Simulation summary

HSE06 predicts that a neutral S vacancy defect in Mo$_3$InS$_3$ (P6$_3$/m) (28-atom supercell) has a calculated maximum gap around the Fermi energy of 0.247 eV and a calculated occupied-unoccupied gap of 0.247 eV. HSE06 predicts that Se substituting for O (next to 2 Ba and 4 Sr) in BaSr4O5 (C2/m) (4% Se) has a calculated maximum gap around the Fermi energy of 4.045 eV and a calculated occupied-unoccupied gap of 4.045 eV. In the lab, Al0.5In0.5N (alloy, wurtzite, P63mc) shows an optical gap of 2.56 eV (film, sputtered on sapphire, degenerate n-type 10^20-10^21 cm-3, Burstein-Moss shifted). r2SCAN+D4 predicts that a neutral In-on-Al antisite defect (site 2 of 2) in InAlN$_2$ (Pmn2$_1$) (32-atom supercell) has a calculated maximum gap around the Fermi energy of 1.453 eV and a calculated occupied-unoccupied gap of 1.453 eV. HSEsol gives a neutral Sr vacancy defect in SrTlSCl (R3m) (28-atom supercell) a calculated maximum gap around the Fermi energy of 1.710 eV and a calculated occupied-unoccupied gap of 1.546 eV. TPSSh gives a substitutional Se impurity at the S site in Re$_2$STe$_3$ (P-1) (sublattice concentration 1/6) a calculated maximum gap around the Fermi energy of 0.833 eV and a calculated occupied-unoccupied gap of 0.833 eV. HISS predicts that Sc substituting for Zr in Cs2ZrO3 (Cmcm) (1 in 6) has a calculated maximum gap around the Fermi energy of 3.223 eV, a calculated occupied-unoccupied gap of 2.816 eV, a net magnetic moment of the simulation cell (spin only) of 1 μ_B and a highest spin moment of any atom of 0.859 μ_B. As measured, undoped InGaZnO4 (R-3m) has a band gap of 3.5 eV (single crystal). LDA predicts that a substitutional Tl impurity at the Zn site in InGaZnO$_4$ (IGZO) (R3m) (sublattice concentration 1/4) has a calculated maximum gap around the Fermi energy of 0.749 eV and a calculated occupied-unoccupied gap of 0.000 eV. HSE06 predicts that a neutral Al-on-Sb antisite defect (site 1 of 3) in In$_2$Al$_3$Sb$_5$ (I-4m2) (30-atom supercell) has a calculated maximum gap around the Fermi energy of 1.106 eV and a calculated occupied-unoccupied gap of 0.000 eV. r2SCAN predicts that a neutral N vacancy defect (site 3 of 4) in HfZr$_2$N$_2$O$_3$ (Cm) (32-atom supercell) has a calculated maximum gap around the Fermi energy of 1.410 eV and a calculated occupied-unoccupied gap of 0.000 eV. vdW-DF3-opt2 gives BeSnPAs (I212121) a calculated maximum gap around the Fermi energy of 0.597 eV and a calculated occupied-unoccupied gap of 0.597 eV. HSE06 gives a substitutional Si impurity at the Al site (next to 3 Sb and 1 Se) in Al$_5$Sb$_3$Se$_3$ (Pmm2) (10% Si substitution) a calculated maximum gap around the Fermi energy of 1.332 eV and a calculated occupied-unoccupied gap of 0.000 eV. Experimentally, Sr3Ti2O7 (I4/mmm) has a band gap of 3.44 eV (powder, 295 K, diffuse reflectance). HSE06 gives Ruddlesden–Popper Sr$_3$Ti$_2$O$_7$ (I4/mmm) a calculated maximum gap around the Fermi energy of 3.411 eV and a calculated occupied-unoccupied gap of 3.411 eV. DD-r2SCANH predicts that Li substituting for Mg in Mg2C3 (Pnnm) (1 in 16) (remark: doubtful: the run may have ended in a false, metastable or unconverged electronic or spin state) has a calculated maximum gap around the Fermi energy of 2.280 eV, a net magnetic moment of the simulation cell (spin only) of 0.500 μ_B and a highest spin moment of any atom of 0.023 μ_B. ωB97X gives a neutral Y-on-In antisite defect (site 2 of 3) in YSc$_4$In$_3$N$_8$ (Pm) (32-atom supercell) a calculated maximum gap around the Fermi energy of 6.817 eV and a calculated occupied-unoccupied gap of 6.817 eV. HSE06 predicts that a neutral Al vacancy defect (site 1 of 2) in In$_3$Ga$_3$Al$_2$P$_8$ (Pmm2) (64-atom supercell) has a calculated maximum gap around the Fermi energy of 1.696 eV and a calculated occupied-unoccupied gap of 0.000 eV. HSE06 gives a substitutional Mg impurity at the Ni site in 2H-barium nickelate (sublattice concentration 1/6) a calculated maximum gap around the Fermi energy of 2.291 eV, a calculated occupied-unoccupied gap of 0.446 eV, a net magnetic moment of the simulation cell (spin only) of 2 μ_B and a highest spin moment of any atom of 0.257 μ_B. B1WC gives Na3LuCl6 (R3) a calculated maximum gap around the Fermi energy of 6.786 eV and a calculated occupied-unoccupied gap of 6.786 eV. HSE06 predicts that a neutral Ca vacancy defect in Sr$_2$CaSnTe$_4$ (P2/m) (32-atom supercell) has a calculated maximum gap around the Fermi energy of 2.165 eV and a calculated occupied-unoccupied gap of 0.000 eV. HSE06 predicts that a substitutional Br impurity at the Se site (next to 1 Ga and 3 Zn) in AgZn$_2$GaSe$_4$ (Pm) (sublattice concentration 1/16) has a calculated maximum gap around the Fermi energy of 0.311 eV and a calculated occupied-unoccupied gap of 0.000 eV. HSE06 predicts that MgAg$_2$InF$_7$ weberite has a calculated maximum gap around the Fermi energy of 3.399 eV and a calculated occupied-unoccupied gap of 3.399 eV. HSE12s predicts that Rb$_2$Mn$_3$Se$_4$ (Ibam) (remark: not the ground state) has a calculated maximum gap around the Fermi energy of 2.463 eV, a calculated occupied-unoccupied gap of 2.463 eV and a highest spin moment of any atom of 4.629 μ_B. GW (G₀W₀@r2SCAN) gives a neutral Cd vacancy defect (site 3 of 5) in PbCd$_5$S$_3$Se$_3$ (Cm) (36-atom supercell) a calculated maximum gap around the Fermi energy of 0.682 eV. HSE06 gives SrPbCdO$_2$Cl$_2$ (Cm) a calculated maximum gap around the Fermi energy of 4.037 eV and a calculated occupied-unoccupied gap of 4.037 eV. HSE06 predicts that Bi substituting for Cd in Cd2Sn2PSb3 (C2) (8.33% Bi) has a calculated maximum gap around the Fermi energy of 0.545 eV and a calculated occupied-unoccupied gap of 0.000 eV. HSE06 predicts that a substitutional Zr impurity at the Nb site in NbVO$_5$ (Pnma) (sublattice concentration 1/4) has a calculated maximum gap around the Fermi energy of 1.746 eV, a calculated occupied-unoccupied gap of 0.000 eV and a highest spin moment of any atom of 0.250 μ_B. DD-RSH-CAM predicts that a neutral Ge vacancy defect in SnGe$_4$SiN$_8$ (I-4) (28-atom supercell) has a calculated maximum gap around the Fermi energy of 2.390 eV, a calculated occupied-unoccupied gap of 2.390 eV, a net magnetic moment of the simulation cell (spin only) of 4 μ_B and a highest spin moment of any atom of 0.625 μ_B. mBEEF predicts that a substitutional Sn impurity at the Bi site in RbKAuBi (Ama2) (sublattice concentration 1/8) has a calculated maximum gap around the Fermi energy of 0.609 eV and a calculated occupied-unoccupied gap of 0.224 eV. In the lab, undoped Zn3Ta2O8 (C2/c) shows a band gap of 4.5 eV (powder, UV-Vis diffuse reflectance). HISS predicts that a substitutional Ge impurity at the Zn site (site 1 of 2) in Zn$_3$Ta$_2$O$_8$ (C2/c) (sublattice concentration 1/6) has a calculated maximum gap around the Fermi energy of 4.268 eV and a calculated occupied-unoccupied gap of 4.268 eV. HSE06 predicts that a neutral P vacancy (next to 1 Al, 2 Ga and 1 In) in InGa2Al2P5 (Cm) (30-atom cell) (remark: doubtful: the cells may be in different spin or electronic states, so their differences needn't come from the stated change) has a calculated maximum gap around the Fermi energy of 1.189 eV, a net magnetic moment of the simulation cell (spin only) of 0.000 μ_B and a highest spin moment of any atom of 0.000 μ_B. optPBE-vdW predicts that neutral F at an interstitial site in BaCoSe$_2$O$_8$ (R-3) (36-atom supercell) has a calculated maximum gap around the Fermi energy of 0.565 eV and a calculated occupied-unoccupied gap of 0.000 eV. r2SCAN predicts that Rb5H3Cl2 (C2/m) has a calculated maximum gap around the Fermi energy of 3.522 eV and a calculated occupied-unoccupied gap of 3.522 eV. When undoped Cu2HgSnS4 (I-42m) is measured, the band gap is 0.83 eV (powder, UV/Vis/NIR diffuse reflectance). r2SCAN predicts that a substitutional P impurity at the Hg site in stannite Cu$_2$HgSnS$_4$ (sublattice concentration 1/4) has a calculated maximum gap around the Fermi energy of 0.382 eV and a calculated occupied-unoccupied gap of 0.000 eV.